We ran DFT (PBE) on Hf substituting for Fe in a sheet of FeCl3 (1 in 8) and found that its cell parameter a is 6.233 Å, its thickness excluding van der Waals radii is 2.831 Å, its mean distance between the dopant and its 6 nearest neighbours is 2.461 Å and its relative change in area per atom is 1.246 %. When TaNbCN in P63mc (under -0.8% of biaxial strain in the (0001) plane) is calculated with DFT (PBEsol), the cell parameter a is 3.076 Å and the unit-cell parameter c is 10.60 Å. We ran DFT (PBEsol) on ZrTi5 in P-6m2 and found that its cell parameter a is 2.942 Å and its unit-cell parameter c is 14.14 Å. As measured, MgGeP2 (sphalerite, F-43m) has a density of 2.92 g/cm³ (298 K, X-ray). When MgGeP2 in I-42d is calculated with DFT (PBE), the cell parameter a is 5.801 Å, the unit-cell parameter c is 10.76 Å, the volumetric mass density is 2.916 g cm⁻³, the average nearest-neighbor distance is 2.408 Å and the avg. distance from P to its 4 NNs is 2.456 Å. We ran DFT (PBE) on Ni incorporated on the Ga sublattice (NiGa) in Ga2AlAs3 in I-4m2 (1-in-10 replacement) and found that its cell parameter a is 4.053 Å, its unit-cell parameter c is 17.22 Å, its mean distance between the dopant and its 4 nearest neighbours is 2.359 Å and its relative variation of the volume per atom is -1.146 %. We ran DFT (PBEsol) on Au incorporated on the Pt sublattice (AuPt) in W6RhPt in P4/mmm (1-in-4 replacement) and found that its cell parameter a is 3.947 Å, its unit-cell parameter c is 7.877 Å, its mean distance between the dopant and its 12 nearest neighbours is 2.810 Å and its relative variation of the volume per atom is 0.262 %. As measured, BaTiSi3O9 (P-6c2) has a = 6.6, c = 9.71 Å (benitoite). We ran DFT (PBE) on benitoite (BaTiSi3O9) and found that its cell parameter a is 6.719 Å and its unit-cell parameter c is 9.890 Å. When Fe incorporated on the Ni sublattice (FeNi) in SrNiO2 in Cmcm (25% Fe doping) is calculated with DFT (PBEsol), the cell parameter a is 3.660 Å, the unit cell dimension b is 16.02 Å, the unit-cell parameter c is 3.743 Å, the mean distance between the dopant and its 4 nearest neighbours is 1.848 Å and the relative variation of the volume per atom is 0.854 %. We ran DFT (PBE) on ordered MgSn0.5Si0.5N2 in I-4 and found that its cell parameter a is 4.738 Å, its unit-cell parameter c is 8.889 Å, its volumetric mass density is 4.184 g cm⁻³, its average nearest-neighbor distance is 1.897 Å and its avg. distance from Mg to its 4 NNs is 2.109 Å. We ran DFT-LDA on Ti2AgIn in P4mm and found that its cell parameter a is 3.283 Å and its unit-cell parameter c is 6.322 Å. When ordered In0.6Al0.4As0.4Sb0.6 in Imm2 is calculated with DFT (PBE), the cell parameter a is 4.435 Å, the unit cell dimension b is 4.457 Å and the unit-cell parameter c is 31.43 Å. When Au substituting for Co in B20 CoSi in P213 (1 in 16) is calculated with DFT (PBE), the cell parameter a is 4.472 Å, the mean distance between the dopant and its 13 nearest neighbours is 2.642 Å and the relative variation of the volume per atom is 2.889 %. When ZnAl2 in Immm is calculated with DFT (PBEsol), the cell parameter a is 2.776 Å, the unit cell dimension b is 3.952 Å, the unit-cell parameter c is 8.593 Å, the volumetric mass density is 4.205 g cm⁻³, the average nearest-neighbor distance is 2.776 Å and the separation of the closest pair of atoms is 2.776 Å. We ran DFT (PBEsol) on Fe6SnBi in P-6m2 and found that its cell parameter a is 5.523 Å, its unit-cell parameter c is 4.249 Å, its volumetric mass density is 9.804 g cm⁻³, its average nearest-neighbor distance is 2.513 Å and its avg. distance from Sn to its 12 NNs is 2.767 Å. When C substituting for P in MoP in P63/mmc (25% C) is calculated with DFT (PBEsol), the cell parameter a is 3.101 Å, the unit-cell parameter c is 12.55 Å, the mean distance between the dopant and its 6 nearest neighbours is 2.256 Å and the relative variation of the volume per atom is -7.540 %. When InGa5As6 in P3m1 is calculated with DFT (PBEsol), the cell parameter a is 4.038 Å, the unit-cell parameter c is 20.03 Å, the volumetric mass density is 5.357 g cm⁻³, the average nearest-neighbor distance is 2.470 Å and the avg. distance from Ga to its 4 NNs is 2.466 Å. When ordered GaTe0.5Se0.5 in R3m is calculated with r2SCAN+D3(BJ), the cell parameter a is 3.921 Å, the unit-cell parameter c is 24.70 Å, the volumetric mass density is 5.241 g cm⁻³, the average nearest-neighbor distance is 2.496 Å and the average interlayer distance d is 8.233 Å. We ran DFT (PBE) on ordered Na0.75Li0.25I in R-3m and found that its cell parameter a is 4.517 Å, its unit-cell parameter c is 44.65 Å, its volumetric mass density is 3.686 g cm⁻³, its average nearest-neighbor distance is 3.184 Å and its separation of the closest pair of atoms is 3.094 Å. We ran DFT (PBE) on Ga2AlNAs2 in Pm and found that its cell parameter a is 6.552 Å, its unit cell dimension b is 3.747 Å and its unit-cell parameter c is 9.188 Å. We ran DFT-LDA on Si incorporated on the N sublattice (SiN) (site 4 of 8) in ordered Ga0.125Al0.875N in Cm (6.25% Si doping) and found that its cell parameter a is 21.17 Å, its unit cell dimension b is 3.141 Å, its unit-cell parameter c is 5.437 Å, its mean distance between the dopant and its 4 nearest neighbours is 2.225 Å and its relative variation of the volume per atom is 5.224 %. We ran DFT (PBEsol) on Mn substituting for Ni in MgNi2O4 in I41/a (25% Mn) and found that its cell parameter a is 5.819 Å, its unit-cell parameter c is 8.231 Å, its mean distance between the dopant and its 6 nearest neighbours is 1.900 Å and its relative variation of the volume per atom is 1.228 %. We ran DFT (PBEsol) on ordered In0.5Ga0.5Se0.75Te0.25 in Fmm2 and found that its cell parameter a is 6.370 Å, its unit cell dimension b is 11.41 Å, its unit-cell parameter c is 11.28 Å, its volumetric mass density is 5.946 g cm⁻³, its average nearest-neighbor distance is 2.652 Å and its avg. distance from Te to its 2 NNs is 2.639 Å. When Co substituting for Ni in B2 NiAl in Pm-3m (1 in 16) is calculated with DFT (PBE), the cell parameter a is 2.890 Å, the mean distance between the dopant and its 8 nearest neighbours is 2.495 Å and the relative variation of the volume per atom is -0.276 %. When Al2Cu (I4/mcm) is measured, a = 6.067, c = 4.877 Å (theta, tetragonal, diffraction) and the density is 4.36 g/cm³ (θ). We ran DFT (PBEsol) on theta-Al2Cu in I4/mcm and found that its cell parameter a is 5.989 Å, its unit-cell parameter c is 4.827 Å, its volumetric mass density is 4.509 g cm⁻³, its average nearest-neighbor distance is 2.508 Å and its separation of the closest pair of atoms is 2.413 Å.